LaVGe3 (P63/mmc): theory against experiment

Lattice constant c: calculated: DFT (r2SCAN) 5.673 Å; DFT (PBE) 5.666 Å | experiment: 5.699 Å (polycrystal, powder X-ray diffraction)
Lattice constant a: calculated: DFT (PBE) 6.308 Å; DFT (r2SCAN) 6.264 Å | experiment: 6.259 Å (polycrystal, powder X-ray diffraction)